Calculated properties

Within r2SCAN+rVV10, CsP3O8 (space group P-3) is found to have a volume of 13.6 Å³/atom.
Within r²SCAN, SrCaSi (space group Pnma) is found to have a volume of 30.3 Å³/atom. In the lab, it shows a volume of 30.63 Å³/atom (diffraction).
Within r²SCAN, Sc5MgIn2 (space group P4/mmm) is found to have a volume of 22.9 Å³/atom.
Within r2SCAN+rVV10, Rh2Cu3 (space group R-3m) is found to have a volume of 12.4 Å³/atom.